DFT results

| Compound | Space group | System | Functional | Remark | Result | observed |
|---|---|---|---|---|---|---|
| BaSrRu2O6 | P4/mmm | - | SevenNet-0 (machine-learned potential) | - | arithmetic mean of the Voigt and Reuss shear moduli 51.85 GPa; Young's modulus (Voigt–Reuss–Hill average) 138.6 GPa; C11 191.6 GPa; C12 118.3 GPa; C13 113.8 GPa; C33 199.6 GPa | - |
| TaSiC2 | Pm | - | rev-vdW-DF2 | - | theoretical electronic band gap 0.00 eV | - |
| AuCu3Sn4 | C2 | - | PET-MAD-S 1.6 (machine-learned potential) | - | arithmetic mean of the Voigt and Reuss shear moduli 26.76 GPa; Young's modulus (Voigt–Reuss–Hill average) 72.55 GPa; polycrystalline Poisson's ratio ν (Hill average) 0.355; polycrystalline longitudinal sound velocity 3.632 km s⁻¹; speed of sound (shear waves, polycrystal) 1.720 km s⁻¹; θD from elastic constants 213.0 K | - |
| PbTi2SiO8 | No. 156 | P = 2 GPa | PBEsol0 | - | theoretical electronic band gap 4.21 eV | - |
| molybdenum sulfide selenide (MoSeS) | No. 164 | - | r2SCAN+D3(BJ) | - | lattice constant a 3.233 Å; lattice parameter c 25.34 Å; theoretical density 5.994 g/cc; mean nearest-neighbour (NN) spacing 2.464 Å; shortest center-to-vertex distance in the Se coordination polyhedron 2.512 Å; largest Se–ligand distance in the first coordination shell 2.513 Å | - |
| orthorhombic tridymite (silica) | No. 20 | - | PBE | - | lattice constant a 5.042 Å; cell parameter along the b axis 8.898 Å; lattice parameter c 8.397 Å; theoretical density 2.119 g/cc; mean nearest-neighbour (NN) spacing 1.620 Å | a = 5.034, b = 8.755, c = 8.212 Å (diffraction, on the paper's own axes), density = 2.26 g/cm³ (α-tridymite, natural mineral) |
| PdFe2Co | P-6m2 | - | revPBE | - | net spin moment 1.82 μ_B/atom | - |
| ordered In0.5Ga0.5S | No. 187 | using the InGaSe2 cell parameters | PBE+D3(BJ) | - | bulk elastic modulus 12 GPa | - |
| TiO2(B) | C2/m | +0.8% biaxial strain in the (001) plane | PBEsol | - | effective mass of electrons 2.16 m_0 | unstrained TiO2 (anatase, I41/amd): electron mass = 1 m_e (approximate) |
| GaB7N8 | No. 44 | - | r2SCAN+D3(BJ) | - | hole effective mass mh* harmonically averaged over directions 0.785 m_0 | - |
| Li4CrVO6 | No. 15 | - | PBE+U | - | net spin moment 0.25 μ_B/atom | - |
| ordered In0.8Ga0.2Sb | No. 160 | - | LAK | - | theoretical electronic band gap 0.00 eV | In0.8Ga0.2Sb (alloy, F-43m): band gap = 0.23 eV (polycrystal, 300 K, electrical and optical) |
| YIn2AlN4 | No. 10 | - | PET-OMAD-S (machine-learned potential) | - | bulk elastic modulus 161 GPa | - |
| zirconium tetrachloride (ZrCl4) | No. 13 | P = 1.5 GPa | GW (G₀W₀@PBE) | - | theoretical electronic band gap 5.57 eV | - |
| hcp Fe | P63/mmc | - | r²SCAN | doubtful | density of states within about 0.2 eV of the Fermi energy 1.175 states/eV per atom; average vF 3.813 10⁵ m/s | - |
| V2Sn2S7Se | P3m1 | +1% uniaxial strain along [11-20] | PET-OMat-S+D3(BJ) (machine-learned potential) | - | strain-induced change in total energy 0.638 meV/atom; axial stress under uniaxial loading (tensile positive) 0.985 GPa | - |
| Hg2SnSe2Te | No. 156 | P = 1.5 GPa | PBE | - | atomic volume 26.1 A^3/atom | - |
| Si6C5Ge | No. 156 | - | r2SCAN+rVV10 | doubtful | density of states within about 0.4 eV of the Fermi energy 0.136 states/eV per atom | - |
| ScIn2GaN4 | No. 8 | P = 2.5 GPa | PBEsol | - | theoretical electronic band gap 1.04 eV | - |
| Cu2WS4 | - | sheet, +1% uniaxial strain in its plane, at right angles to a shortest lattice vector | PBEsol | without LO-TO splitting | highest optical phonon frequency at Γ 452 cm⁻¹ | - |
| Pb2TiSnO6 | P4/mmm | at 12 GPa | r2SCAN+rVV10 | - | theoretical electronic band gap 2.95 eV | - |
| ordered Hf0.5Zr0.5O2 | No. 65 | (001) plane strained biaxially by +1.5% | GLLB-SC | doubtful | effective mass of electrons 1.00 m_0 | - |
| Si3C2 | No. 8 | +0.8% [010] uniaxial strain | MEAM (force field) | doubtful: it relaxed to a cell whose proportions differ from the given one's by over 8% | atomic volume 12.0 A^3/atom | - |
| W2Si3C5 | R3m | +1% uniaxial strain along [0001] | PBEsol | - | mean transverse strain ε_trans -0.246 % | - |
| cubic calcium zirconate | No. 221 | - | PET-OMAD-S (machine-learned potential) | - | min. optical phonon freq. at Γ (imag. as negative) -177.0 cm⁻¹ | - |
| NbZr3O8 | No. 115 | P = 4.5 GPa | PBEsol | - | volumetric change -2.175 % | - |
| zinc-blende indium bismuthide | - | - | PET-OMat-S (machine-learned potential) | - | atomic volume 40.4 A^3/atom | InBi (P4/nmm): volume = 29.88 Å³/atom (diffraction) |
| Mn2WO6 | No. 64 | - | PBE+U | - | lattice constant a 5.435 Å; cell parameter along the b axis 15.35 Å; lattice parameter c 4.978 Å | - |
| Pd3Fe | No. 221 | using the Ni3Fe cell parameters | PBE | - | θD from elastic constants 516.9 K | - |
| BaCaTi2O6 | No. 225 | (001) plane strained biaxially by -1.2% | PBEsol | - | effective mass of electrons 0.53 m_0 | - |
| ordered In0.75Ga0.25S | No. 97 | - | PET-OMAD-S (machine-learned potential) | - | min. optical phonon freq. at Γ (imag. as negative) -58.68 cm⁻¹ | - |
| TlInSSe | No. 160 | - | PBE | without LO-TO splitting | highest optical phonon frequency at Γ 218 cm⁻¹ | - |